{"formula": "trigonal Co-Ni-Ag compound CoNi3Ag2", "sg": "P3m1", "xc": "PBEsol", "density of states within about 0.2 eV of the Fermi level [states/eV per atom]": 1.131, "spin polarisation near the Fermi level [%]": -69.00, "largest spin moment on one atom [μB]": 1.759}
{"formula": "trigonal Nb2MoSe2Te4", "sg": "P3m1", "xc": "rev-vdW-DF2", "density of states within about 0.2 eV of the Fermi level [states/eV per atom]": 0.865}
{"formula": "tetragonal Ce-La-Cd-Pb compound CeLaCd3Pb3", "sg": "P-4m2", "case": "+2.4% biaxial strain in the (100) plane", "xc": "PBEsol", "density of states within about 0.2 eV of the Fermi level [states/eV per atom]": 1.392, "energy relative to the unstrained cell [meV/atom]": 7.592, "mean in-plane stress, positive in tension [GPa]": 1.853}
{"formula": "cubic Zr-Pd-Au-In compound ZrPdAuIn", "sg": "F-43m", "case": "+1% biaxial strain in the (111) plane", "xc": "PBEsol", "density of states within about 0.2 eV of the Fermi level [states/eV per atom]": 0.443, "mean Fermi velocity [10⁵ m/s]": 5.721, "energy relative to the unstrained cell [meV/atom]": 2.650, "mean in-plane stress, positive in tension [GPa]": 2.524}
{"formula": "SnBeS2", "sg": "R-3m", "case": "at 1.5 GPa", "xc": "PBEsol", "density of states within about 0.2 eV of the Fermi level [states/eV per atom]": 0.193, "mean Fermi velocity [10⁵ m/s]": 5.556}
{"formula": "orthorhombic zirconium tin nitride (Zr3SnN)", "sg": "Cmcm", "xc": "r2SCAN", "density of states within about 0.2 eV of the Fermi level [states/eV per atom]": 0.437, "shear modulus (Hill average) [GPa]": 71.70, "Young's modulus (Hill average) [GPa]": 184.5, "Poisson's ratio (Hill average)": 0.287, "longitudinal speed of sound in a polycrystal [km/s]": 5.712, "transverse speed of sound in a polycrystal [km/s]": 3.124}
{"formula": "cubic Pd-Ni-Ag compound PdNi4Ag", "sg": "F-43m", "xc": "TPSS", "density of states within about 0.2 eV of the Fermi level [states/eV per atom]": 1.372}
{"formula": "hexagonal platinum tin silicide (Pt2SnSi2)", "sg": "P63/mmc", "xc": "HSE06", "density of states within about 0.2 eV of the Fermi level [states/eV per atom]": 0.234}
{"formula": "orthorhombic Ta-Co-Ru-Al compound TaCoRuAl5", "sg": "Pmm2", "xc": "r2SCAN+rVV10", "density of states within about 0.2 eV of the Fermi level [states/eV per atom]": 0.251}
{"formula": "D019 Ni3Sn", "case": "at 2 GPa", "xc": "LAK", "density of states within about 0.2 eV of the Fermi level [states/eV per atom]": 0.575}
{"formula": "trigonal Pt-In compound Pt2In3", "sg": "P-3m1", "case": "-2% uniaxial strain along [11-20]", "xc": "PBEsol", "density of states within about 0.2 eV of the Fermi level [states/eV per atom]": 0.243, "uniaxial stress, positive in tension [GPa]": -1.882}
{"formula": "tetragonal platinum gallium arsenide (Pt5GaAs)", "sg": "P4/mmm", "xc": "LDA", "density of states within about 0.2 eV of the Fermi level [states/eV per atom]": 0.167}
{"formula": "monoclinic titanium tungsten vanadium carbide (TiWV2C4)", "sg": "C2/m", "xc": "PBEsol", "density of states within about 0.2 eV of the Fermi level [states/eV per atom]": 0.439, "shear modulus (Hill average) [GPa]": 227.7, "Young's modulus (Hill average) [GPa]": 554.6, "Poisson's ratio (Hill average)": 0.218, "longitudinal speed of sound in a polycrystal [km/s]": 8.644, "transverse speed of sound in a polycrystal [km/s]": 5.192}
{"formula": "trigonal tantalum vanadium tungsten nitride (Ta2VWN4)", "sg": "P3m1", "case": "-2.4% biaxial strain in the (0001) plane", "xc": "r2SCAN+rVV10", "density of states within about 0.2 eV of the Fermi level [states/eV per atom]": 0.225}
{"formula": "tetragonal V-Fe compound V2Fe", "sg": "I4/mmm", "xc": "PBEsol", "density of states within about 0.2 eV of the Fermi level [states/eV per atom]": 0.991, "mean Fermi velocity [10⁵ m/s]": 2.912, "spin polarisation near the Fermi level [%]": 26.13, "shear modulus (Hill average) [GPa]": 85.71, "Young's modulus (Hill average) [GPa]": 228.8, "elastic constant C11 [GPa]": 342.5}
{"formula": "cubic Zr-Ru compound ZrRu7", "sg": "Fm-3m", "xc": "r2SCAN", "density of states within about 0.2 eV of the Fermi level [states/eV per atom]": 0.971, "shear modulus (Hill average) [GPa]": 142.0, "Young's modulus (Hill average) [GPa]": 365.4, "elastic constant C11 [GPa]": 405.2, "elastic constant C12 [GPa]": 225.9, "elastic constant C44 [GPa]": 193.2}
{"formula": "rhombohedral hafnium titanium chromium nitride (HfTi2Cr2N5)", "sg": "R3m", "case": "+1.6% biaxial strain in the (0001) plane", "xc": "r2SCAN", "density of states within about 0.2 eV of the Fermi level [states/eV per atom]": 0.262, "spin polarisation near the Fermi level [%]": -12.52, "largest spin moment on one atom [μB]": 2.541, "energy relative to the unstrained cell [meV/atom]": 8.564, "mean in-plane stress, positive in tension [GPa]": 8.637}
{"formula": "tetragonal V-Ir-Zn compound V2Ir3Zn", "sg": "P4/mmm", "xc": "PBEsol+SOC", "density of states within about 0.2 eV of the Fermi level [states/eV per atom]": 0.929}
{"formula": "tetragonal Ta-Hf compound Ta3Hf4", "sg": "I4/mmm", "xc": "r2SCAN", "density of states within about 0.2 eV of the Fermi level [states/eV per atom]": 1.616, "shear modulus (Hill average) [GPa]": 40.01, "Young's modulus (Hill average) [GPa]": 108.7, "elastic constant C11 [GPa]": 165.7, "elastic constant C12 [GPa]": 126.4, "elastic constant C13 [GPa]": 103.8}
{"formula": "monoclinic lithium sulfide (LiS8)", "sg": "Cm", "case": "at 4.5 GPa", "xc": "r2SCAN+rVV10", "density of states within about 0.2 eV of the Fermi level [states/eV per atom]": 0.189}
{"formula": "Ti2CoPt2Si4", "sg": "P-3m1", "xc": "PBEsol", "density of states within about 0.2 eV of the Fermi level [states/eV per atom]": 0.562, "shear modulus (Hill average) [GPa]": 51.51, "Young's modulus (Hill average) [GPa]": 140.5, "elastic constant C11 [GPa]": 262.7, "elastic constant C12 [GPa]": 138.2, "elastic constant C13 [GPa]": 125.0}
{"formula": "AuCd-type NbPt", "case": "+3.6% shear strain between [010] and [001]", "xc": "WC+SOC", "density of states within about 0.2 eV of the Fermi level [states/eV per atom]": 0.881, "mean Fermi velocity [10⁵ m/s]": 3.837}
{"formula": "hexagonal manganese rhodium arsenide (MnRhAs)", "sg": "P-62m", "case": "spins parallel", "xc": "AM05", "density of states within about 0.2 eV of the Fermi level [states/eV per atom]": 0.488, "spin polarisation near the Fermi level [%]": -68.77, "largest spin moment on one atom [μB]": 3.220, "lab value": "MnRhAs (P-62m): ordered moment 3.55 μB (for Mn, roughly, at 6 K, by neutron diffraction)"}
{"formula": "cubic Ti-Ir-Al compound TiIr2Al", "sg": "Fm-3m", "xc": "TM", "density of states within about 0.2 eV of the Fermi level [states/eV per atom]": 1.208, "mean Fermi velocity [10⁵ m/s]": 2.066}
{"formula": "tetragonal Cr-Mn-Al compound Cr2Mn3Al", "sg": "P4/mmm", "case": "at 7.5 GPa", "xc": "r2SCAN", "density of states within about 0.2 eV of the Fermi level [states/eV per atom]": 0.503}
{"formula": "B2 ZrRh", "xc": "PBEsol", "density of states within about 0.2 eV of the Fermi level [states/eV per atom]": 0.923, "mean Fermi velocity [10⁵ m/s]": 5.600}
{"formula": "orthorhombic titanium bismuth antimonide (Ti2BiSb3)", "sg": "Fmm2", "case": "+1% biaxial strain in the (001) plane", "xc": "WC", "density of states within about 0.2 eV of the Fermi level [states/eV per atom]": 0.366}
{"formula": "trigonal In2AlAs2Sb", "sg": "P-3m1", "case": "on the lattice of In2AlP2Sb", "xc": "TASK", "density of states within about 0.2 eV of the Fermi level [states/eV per atom]": 0.320}
{"formula": "Ag2CeN2", "sg": "P-3m1", "case": "-2.4% biaxial strain in the (0001) plane", "xc": "HSE06", "density of states within about 0.2 eV of the Fermi level [states/eV per atom]": 0.055}
{"formula": "Ti4CrC2N3", "sg": "R3m", "xc": "PBEsol", "density of states within about 0.2 eV of the Fermi level [states/eV per atom]": 0.275, "spin polarisation near the Fermi level [%]": -9.67, "largest spin moment on one atom [μB]": 2.164}
{"formula": "cubic manganese cobalt germanide (Mn2CoGe)", "sg": "F-43m", "case": "at 4 GPa", "xc": "LDA", "density of states within about 0.2 eV of the Fermi level [states/eV per atom]": 0.871, "mean Fermi velocity [10⁵ m/s]": 1.296, "spin polarisation near the Fermi level [%]": 87.83, "largest spin moment on one atom [μB]": 2.384}
{"formula": "tetragonal Ti-Co-Pd compound Ti4CoPd", "sg": "P4/mmm", "xc": "LDA", "density of states within about 0.2 eV of the Fermi level [states/eV per atom]": 0.908, "largest spin moment on one atom [μB]": 0.000, "spin polarisation near the Fermi level [%]": 0.01}